Q: What does PBEsol give for Mo2InGaO6 [Pm]?
A: The formation energy is -1.48 eV per atom.

Q: What does PBEsol+DMFT give for Ta5NbC6 [P-62m, #189]?
A: The long-time d-shell moment in the paramagnet (maximum over sites) is 0.143 Bohr magnetons, the highest instantaneous on-site magnetic moment of the d electrons is 1.667 Bohr magnetons and the quasiparticle mass enhancement factor m*/m_b is 1.027.

Task: estimate the LDA result for RbTlHfF6 [P312, #149].
Answer: electron effective mass m* 1.23 m_e

Task: estimate the r2SCANh result for rock-salt MgTe ((001) in-plane biaxial strain of +1.5%, no out-of-plane cell relaxation).
Answer: calculated band gap 1.29 eV
In experiments on unstrained MgTe (F-43m), the band gap is 3.6 eV.

Task: estimate the r2SCAN+D3(BJ)-ATM result for KTlO2 [P63/mmc, #194].
Answer: lowest optical phonon frequency at Γ (imaginary shown as negative) 41.24 cm^-1, direction-averaged optical dielectric constant 4.512 and directionally averaged long-wavelength refractive index 2.124

Q: What does r2SCAN+D3(BJ) give for Na2SiSO6 [R3]?
A: The lowest optical phonon frequency at Γ (imaginary shown as negative) is 219.7 cm^-1, the direction-averaged optical dielectric constant is 2.837, the directionally averaged long-wavelength refractive index is 1.684 and the optical anisotropy Δn (n_e − n_o) is -0.134.

Task: estimate the r2SCAN result for Ca2CdO3 [P-3m1, #164] (same cell size and shape as Ca2MgO3).
Answer: lowest optical phonon frequency at Γ (imaginary shown as negative) 134.4 cm^-1, direction-averaged optical dielectric constant 3.962, directionally averaged long-wavelength refractive index 1.990 and optical anisotropy Δn (n_e − n_o) -0.017

Task: estimate the r2SCAN+rVV10 result for Ba3In4O9 [R-3, #148].
Answer: electron effective mass m* 0.27 m_e

Q: What does r2SCAN give for ScPdGe [P-62m]?
A: The cell volume per atom is 17.1 Å3/atom.

Task: estimate the LDA result for ScGaAlN3 [Imm2, #44].
Answer: bulk elastic modulus 239 GPa

Q: What does PBEsol give for TlLaSTe [R3m, #160]?
A: The formation energy is -1.29 eV per atom.

Task: estimate the CAM-B3LYP result for Mg2SiO4 [Fd-3m] (+1% biaxial strain in the (110) plane).
Answer: calculated band gap 10.19 eV
In the lab, unstrained Mg2SiO4 (forsterite, Pnma) shows a band gap of 8.8 eV.

Task: estimate the PBEsol result for Na2MgSiS4 [I-42m, #121].
Answer: lowest optical phonon frequency at Γ (imaginary shown as negative) 85.99 cm^-1

Task: estimate the PBEsol result for half-Heusler ScPdSb [F-43m] (+1% biaxial strain in the (001) plane).
Answer: cell volume per atom 21.0 Å3/atom

Task: estimate the PBEsol result for ordered Na0.5Li0.5InSe2 [I-4, #82].
Answer: calculated band gap 1.53 eV

Q: What does r2SCAN give for Mn3FeNi2 [P4/mmm, #123] ((110) biaxial strain, ε = -1.5%)?
A: The a is 2.894 Å, the c-axis length is 8.614 Å, the ρ_calc is 7.783 g/cc, the nearest-neighbor distance averaged over all atoms is 2.465 Å, the smallest first-neighbour distance of nickel is 2.452 Å and the maximum distance from Ni to its first-shell neighbors is 2.907 Å.

Task: estimate the HSE06 result for ordered Ga0.5Al0.5P0.5Sb0.5 [P3m1, #156].
Answer: calculated band gap 0.88 eV

Task: estimate the r2SCAN+SOC result for TiNbCAs [P63mc, #186].
Answer: cell volume per atom 13.8 Å3/atom

Q: What does MACE-MPA-0 (machine-learned potential) give for SrAgBi [I41md, #109] (pressure: 4 GPa)?
A: The lowest optical phonon frequency at Γ (imaginary shown as negative) is 30.74 cm^-1.

Task: estimate the PET-MAD-S 1.6+D3(BJ) (machine-learned potential) result for ZnSnCl6 [R-3, #148].
Answer: bulk elastic modulus 39 GPa

Q: What does PBEsol give for RbSiH3 [P21/m, #11]?
A: The calculated band gap is 1.89 eV.

Q: What does r2SCAN give for PdSbAs [Pmn21, #31]?
A: The lowest optical phonon frequency at Γ (imaginary shown as negative) is 84.06 cm^-1.

Q: What does PET-OMat-S (machine-learned potential) give for V2Pd2C [R-3m, #166]?
A: The formation energy is -0.44 eV per atom.

Task: estimate the PET-MAD-S 1.6 (machine-learned potential) result for CuBiOTe [P4/nmm, #129] (+0.75% uniaxial strain parallel to [100]).
Answer: cell volume per atom 19.7 Å3/atom